| Formula | Space group | Case | measured | Method | Remark | Result |
|---|---|---|---|---|---|---|
| tetragonal intermetallic IrNi2 | I4/mcm, no. 140 | - | - | PBE | - | volume 14 Å³ per atom |
| hexagonal sodium antimonide NaSb | P6_3/mmc, no. 194 | - | NaSb (P21/c): formation enthalpy -66.2 kJ/mol (at 298 K) | PET-OMat-S (machine-learned potential) | - | formation energy 0.3 eV per atom |
| tetragonal intermetallic Lu2Pd2Cd | P4/mbm, no. 127 | - | - | PET-OMat-S (machine-learned potential) | - | formation energy -0.8 eV per atom |
| hexagonal silicon dioxide | P6_422, no. 181 | ε_[1-100] = +1.5%, uniaxial | unstrained SiO2 (P6222): volume 13.23 Å³/atom (diffraction) | non-SCC DFTB (tight binding) | - | volume 13 Å³ per atom |
| layered perovskite distrontium ruthenate | I4/mmm, no. 139 | - | a = 3.863, c = 12.718 Å (5 K, neutron powder diffraction), density 5.911 g/cm³ (K2NiF4 type) | PBE | - | lattice constant a 3.882 Å; lattice constant c 12.92 Å; density 5.805 g/cm³; mean distance to the nearest neighbour 2.132 Å; shortest distance from Ru to its first shell of neighbours 1.941 Å; longest distance from Ru to its first shell of neighbours 2.098 Å |
| rhombohedral ordered InGa0.5Al0.5S3 | R3, no. 146 | - | - | SevenNet-l3i5+D3(BJ) (machine-learned potential) | - | formation energy -0.8 eV per atom |
| trigonal barium cadmium antimonide BaCd2Sb2 | P-3m1, no. 164 | - | - | PBE+D3(BJ) | - | formation energy -0.5 eV per atom |
| rhombohedral intermetallic FeNi | R-3m, no. 166 | - | FeNi (P4/mmm): volume 11.49 Å³/atom (diffraction) | PBE | - | volume 11 Å³ per atom |
| wurtzite magnesium telluride | P6_3mc, no. 186 | +1.5% (0001) biaxial strain | unstrained MgTe (P63mc): a = 4.54, c = 7.395 Å; unstrained MgTe (wurtzite, P63mc): density 3.86 g/cm³ (calculated (X-ray) density) | PBE | - | lattice constant a 4.676 Å; lattice constant c 7.406 Å; density 3.598 g/cm³; mean distance to the nearest neighbour 2.826 Å; shortest distance from Te to its first shell of neighbours 2.826 Å; longest distance from Te to its first shell of neighbours 2.838 Å |
| monoclinic ordered In0.5GaAl0.5Se3 | Cm, no. 8 | - | - | PBE | - | calculated smallest direct gap 0.715 eV |
| monoclinic titanium niobium iodide TiNbI8 | C2, no. 5 | - | - | MACE-MPA-0+D3(BJ) (machine-learned potential) | - | formation energy -1.0 eV per atom |
| tetragonal strontium tantalum lead oxide Sr2TaPbO6 | P4/mmm, no. 123 | under 5 GPa pressure | - | r²SCAN | - | lattice constant a 5.961 Å; lattice constant c 4.115 Å; density 7.487 g/cm³; mean distance to the nearest neighbour 2.178 Å; mean distance from the Pb site to its 6 nearest neighbours 2.202 Å |
| triclinic ordered LiAlSi0.5Ge1.5O6 | P1, no. 1 | ε_[100] = +1.6%, uniaxial | - | HSE06@PBE | - | calculated band gap 5.4 eV |
| HfWNb2O8 | Pmmm | - | - | PBE | - | volume 12 Å³ per atom |
| tetragonal cadmium indium selenide | I-4, no. 82 | lattice parameters set to ZnIn2Se4 values | unstrained CdIn2Se4 (phase not stated): electron mass 0.15 m_e (approximate, nearly independent of composition across the CdIn2Se4-CdIn2Te4 alloys, thermoelectric power) | PBE | - | electron effective mass 0.10 electron masses |
| monoclinic ordered CaW0.5Mo0.5O4 | C2, no. 5 | ε_[010] = -3.6%, uniaxial | - | PBE | - | longest distance from W to its first shell of neighbours 1.895 Å; mean transverse strain 1.015 % |
| LiCa3MgB3N6 | R-3m | - | - | r²SCAN | - | lowest optical phonon at the zone centre (negative if imaginary) 127.9 cm⁻¹; mean electronic relative permittivity 4.161; long-wavelength refractive index (mean over directions) 2.040; birefringence (extraordinary less ordinary index) -0.033 |
| cubic calcium ruthenium trioxide | - | - | - | PBEsol | - | magnetic moment 0.3 μB per atom |
| rock-salt vanadium mononitride | Fm-3m, no. 225 | - | - | MS2 | - | density of states within about 0.2 eV of the Fermi level 0.784 states/eV per atom; mean Fermi velocity 4.337 10⁵ m/s |
| cubic ZrO2 | Fm-3m | - | band gap 5.8 eV (cubic fluorite, indirect) | PBE0 | - | calculated band gap 5.7 eV |
| tin zirconium sulfide Sn2ZrS6 | - | free-standing 2D crystal, lattice parameters set to Sn2GeS6 values | - | HSE06 | - | ionization energy 7.3 eV |
| trigonal ordered Mg0.5Zn0.5O | P3m1, no. 156 | +1.6% (0001) biaxial strain | - | MACE-MPA-0 (machine-learned potential) | - | volume 12 Å³ per atom |
| monoclinic intermetallic Ru5Pt3Ni2 | P2/m, no. 10 | - | - | r²SCAN | doubtful: it includes the strain energy of another functional's geometry | formation energy 0.1 eV per atom |
| cubic intermetallic SrTl | Pm-3m, no. 221 | -1.2% (001) biaxial strain | - | PBE | without LO-TO splitting | highest zone-center phonon 89 cm⁻¹ |
| epsilon-Bi2O3 | Pccn | - | a = 4.955, b = 12.73, c = 5.585 Å (293 K, diffraction, on the paper's own axes); Bi2O3 (α, P21/c): density 9.2 g/cm³ (directly measured density) | PBEsol | - | lattice constant b 12.64 Å; lattice constant c 5.596 Å; density 8.868 g/cm³; mean distance to the nearest neighbour 2.129 Å; shortest distance from Bi to its first shell of neighbours 2.111 Å; longest distance from Bi to its first shell of neighbours 2.523 Å |
| Sn2GeSe3 | P-3m1 | - | - | PET-OMat-S (machine-learned potential) | - | formation energy -0.4 eV per atom |
| orthorhombic intermetallic MoAl | Cmmm, no. 65 | - | - | PBEsol | - | transverse speed of sound in a polycrystal 3.546 km/s; elastic Debye temperature 478.0 K |
| monoclinic ordered InTe0.125S0.125Se0.75 | Cm, no. 8 | -0.8% (100) biaxial strain | - | r2SCAN+D3(BJ) | - | hole mass (harmonic mean over directions) 0.261 m_e |
| tetragonal intermetallic Fe2Pt3Pd3 | P4mm, no. 99 | -2.25% (001) biaxial strain | - | PBEsol | - | density of states within about 0.2 eV of the Fermi level 0.916 states/eV per atom; spin polarisation near the Fermi level -35.68 %; largest spin moment on one atom 3.356 μB |
| hcp gold | P6_3/mmc, no. 194 | -0.8% (11-20) biaxial strain | - | PBE | doubtful | energy relative to the unstrained cell -0.515 meV/atom |
| trigonal copper indium sulfide | P3m1, no. 156 | - | - | PBE | doubtful: it includes the strain energy of another functional's geometry | energy relative to the I-42d structure 73.39 meV/atom |
| tetragonal manganese nickel fluoride Mn3NiF8 | P-42m, no. 111 | - | - | PBEsol | - | formation energy -1.9 eV per atom |